HSE06 hybrid DFT gives trigonal Cs$_{2}$NaBiCl$_{6}$ in No. 164 a computed bandgap of 4.63 eV. In experiments on Cs2NaBiCl6 (Fm-3m), the optical gap is 3.1 eV (powder, diffuse reflectance).

r2SCAN, for the best-conducting or the mean polarisation predicts that Hf2TaN4 in I4/mmm has a lowest plasmon energy for the electric field along the most conductive direction or averaged over directions of 1.68 eV.

r2SCAN+U predicts that NaLi2CoF6 in P1 has a largest atom-resolved magnetic moment of 3.12 Bohr magnetons, a J$_{s}$ of 0.00 T and an energetic preference for ferromagnetism over the lowest-lying alternative ordering of -1.5 meV per magnetic atom.

DFT (PBEsol) gives tetragonal RaPd$_{2}$As$_{2}$ in No. 123 an intrinsic coherence length ξ$_{0}$ of 3577 nm, an electron–phonon coupling constant times mean square phonon energy of 65 meV², a defect-free London length λ$_{L}$ of 57 nm and a logarithmically averaged phonon energy ħω_log of 9.4 meV.

derived from G0W0 from r2SCAN gives trigonal Nb$_{3}$TeBr$_{7}$ in No. 156 a computed electronic energy gap E$_{g}$ in the G0W0 approximation of 1.48 eV.

HSE06 hybrid DFT gives beta-BBO (BaB$_{2}$O$_{4}$) a computed bandgap of 6.54 eV. As measured, BaB2O4 (R3c) has a band gap of 6.43 eV (β, single crystal, 298 K, direct).

r2SCAN+rVV10, from the optical spectrum predicts that Ca2ZnSiI in R3m, #160 has an intraband plasma frequency of 2.20 eV.

r2SCAN+rVV10 gives rhombohedral Cs$_{2}$I$_{5}$Br in No. 160 a volume of 43.8 Å^3/atom.

r2SCAN meta-GGA gives triclinic KAlSi$_{2}$O$_{6}$ in No. 1 a static dielectric constant of 5.3. In experiments on KAlSi2O6 (leucite, I41/a), the static permittivity is 7.13 (above 1 MHz).

HSE06 hybrid DFT predicts that orthorhombic InAlO$_{2}$ in No. 61 has a computed bandgap of 1.34 eV.

DFT-LDA gives cubic NaLi$_{2}$Ir in No. 225 a mass per unit volume of 6.68 g/cm^3 and a total density of states (TDOS) at E$_{F}$ of 0.21 per eV per atom.

r2SCAN meta-GGA gives tetragonal SnS in No. 129 an electronic contribution to the dielectric constant of 13.16. Measurements on SnS (Pnma) find an electronic permittivity of 14 (single crystal, along c, 300 K, oscillator fit to polarised far-infrared reflectivity).

HSE06 hybrid DFT gives orthorhombic Si(OH)F$_{3}$ in No. 20 a computed bandgap of 8.90 eV.

r2SCAN meta-GGA predicts that rhombohedral Al$_{4}$Si$_{2}$C$_{5}$ in No. 166 has a computed minimum direct energy gap of 1.99 eV.

HSE06 hybrid DFT predicts that orthorhombic KBi$_{3}$O$_{4}$Cl$_{2}$ in No. 38 has a computed bandgap of 3.57 eV.

r2SCAN, from the optical spectrum gives HfCo2Si2 in I4/mmm an intraband plasma frequency of 4.52 eV.